Calculated properties

compound  space group  case  functional  remark  result  observed
Pb3CdTe4  R-3m  neutral Cd-on-Te antisite (next to 3 Cd and 3 Pb), 32-atom cell, from the pure elements  r²SCAN  -  defect formation energy 2.20 eV  -
Au3Mn  -  (0001) slab, ≈9-Å-thick layer  r²SCAN  not the ground state  net magnetization 1.18 μB/atom  -
GaMnTiC  No. 187  neutral titanium vacancy, relative to the pure elements, supercell of 32 atoms  PET-OMat-S (machine-learned potential)  -  defect formation energy 3.98 eV  -
AlTiN2  No. 166  -  TM  -  density of states within about 0.2 eV of the Fermi energy 0.328 states/eV per atom; ⟨vF⟩ 4.998 10⁵ m/s  -
Sn2Ni2ScLa(10-10) slab  No. 164  11.5 Å thick film  PET-OMAD-S (machine-learned potential)  -  specific surface energy 1.48 J m-2  -
ordered In0.25Al0.75As0.75Sb0.25  No. 8  -  mBEEF  -  theoretical Eg (direct) 1.255 eV  -
Al4PdIr3La2  No. 115  neutral palladium-on-lanthanum antisite defect, 40 atoms per supercell  r²SCAN  -  density of states within about 0.4 eV of the Fermi energy 0.522 states/eV per atom  -
YCo2Ga2  I4/mmm  -  r²SCAN  -  density of states within about 0.4 eV of the Fermi energy 0.594 states/eV per atom  -
IrSr3N3(0001) slab  No. 176  10.5 Å thick film  SG4  -  density of states within about 0.2 eV of the Fermi energy 0.819 states/eV per atom  -
Zn7AgBa2  No. 115  substitutional gold impurity at the zinc site (site 3 of 5), sublattice concentration 1/28  r²SCAN+D4  -  density of states within about 0.4 eV of the Fermi energy 0.572 states/eV per atom  -
Ag2CuIn4  C2/m  (100) surface, 11.9 Å film  HSE06  -  theoretical band gap 0.00 eV  -
CsRbMg4Hg4As6  Fmmm  -  LDA  doubtful: it includes the strain energy of another functional's geometry  alloy formation enthalpy from the Pmmm parent compounds CsMg2Hg2As3 and RbMg2Hg2As3 0.898 meV/atom  -
CsH2N(110) slab  No. 11  9.6 Å thick film  PBEsol  -  EA 1.02 eV  -
Sn2In3PtY3  -  (10-10) slab, roughly 13 angstroms thick, using the ordered phase's crystallographic axes, outermost tin atoms replaced by lead  TM  -  work function 3.44 eV  -
Zn2Au3Ti(110) slab  No. 123  8.6 Å thick film  r²SCAN  doubtful  spin polarization ratio near the Fermi energy 7.50 %  -
GaTi6Si  No. 187  substitutional arsenic impurity at the silicon site, sublattice concentration 1/6  HSE06  -  substitution energy -0.07 eV  -
CuMgCa  No. 129  neutral carbon interstitial, relative to the pure elements, supercell of 48 atoms  PBEsol  -  defect formation energy 1.44 eV  -
ordered Ba0.5Sr0.5Cl2(11-20) slab  No. 166  5.0 Å thick film  r²SCAN  -  specific surface energy 0.25 J m-2  -
Ni6Fe6Co3Mn  No. 107  -  MEAM (force field)  -  G_VRH 64.72 GPa; Hill Young's modulus EH 173.9 GPa; maximum zone-centre phonon frequency ω_max of the modelled cell 301.5 cm-1; alloy formation enthalpy from the P4mm parent compounds Mn2Fe3Ni3 and Co2Fe3Ni3 1.544 meV/atom; polycrystalline Poisson's ratio ν (Hill average) 0.344; longitudinal acoustic velocity (polycrystalline average) 5.708 km s⁻¹  -
Bi2O2Te  No. 139  substitutional nitrogen impurity at the tellurium site, sublattice concentration 1/5  r²SCAN  doubtful: it includes the strain energy of another functional's geometry  substitution energy 5.49 eV  -
MgZn7S5Te3  Cm  Hg substituting for Zn (site 4 of 7), 1 in 14  LDA  -  theoretical largest spacing between adjacent energy levels near the Fermi level 0.661 eV; theoretical E_gap (HOMO-LUMO) 0.661 eV  -
chalcostibite CuSbS2  Pnma  Si substituting for S (3-fold site), 1 in 16  MACE-MPA-0+D3(BJ) (machine-learned potential)  -  substitution energy 1.77 eV  -
Ir2Co  -  (110) film, about 9 Å thick ({100} on the underlying cubic axes), with Ni for the outermost Co  PBEsol  -  ⟨dNN⟩ 2.519 Å; thickness d from the bottommost to the topmost atom 7.385 Å; first-neighbor distance from a substitutional site to the film's host atoms 2.485 Å  -
BaIr2BAs  I4mm  (100) surface, 6.0 Å film  LDA  -  theoretical band gap 0.00 eV  -
CoRhHfSc(110) slab  No. 216  11.2 Å thick film  HSE06  -  density of states within about 0.2 eV of the Fermi energy 0.416 states/eV per atom; spin polarization ratio near the Fermi energy 12.00 %; maximum site-projected spin moment 1.738 μB  -
Ga2Ti2Hf  No. 127  -  r²SCAN  -  E_f -0.48 eV atom⁻¹  -
Rh6MnCr5(010) slab  No. 65  11.3 Å thick film  PBEsol  not the ground state; doubtful  work function 4.79 eV  -
ordered GeS0.5Te0.5  No. 26  ultrathin sheet, layer count 1  optB88-vdW  doubtful  electron effective mass m* 0.19 m0  -
Al6Co5Rh  No. 123  substitutional tin impurity at the aluminum site (site 1 of 3), sublattice concentration 1/24  r²SCAN  doubtful: the cells may be in different spin or electronic states, so their differences needn't come from the stated change  substitution energy 1.23 eV  -
AlZnSrBa(11-20) slab  No. 160  8.9 Å thick film  r²SCAN  -  ⟨dNN⟩ 2.927 Å; vertical distance between the film's topmost and bottommost nuclei 7.234 Å; minimum atomic pair distance r_min 2.473 Å  -
β′-MoO3  -  substitutional sodium impurity at the molybdenum site (6-fold site), sublattice concentration 1/8  HSE06  doubtful: the cell isn't fully relaxed  theoretical largest spacing between adjacent energy levels near the Fermi level 2.411 eV; theoretical E_gap (HOMO-LUMO) 2.411 eV; total magnetization of the cell 3 μB; maximum site-projected spin moment 1.440 μB  undoped MoO3 (Pnma): band gap = 2.8 eV (powder, diffuse reflectance)
Zr3Au  P4/mmm  (110) surface, 11.3 Å film  r²SCAN+SOC  -  work function 3.84 eV  -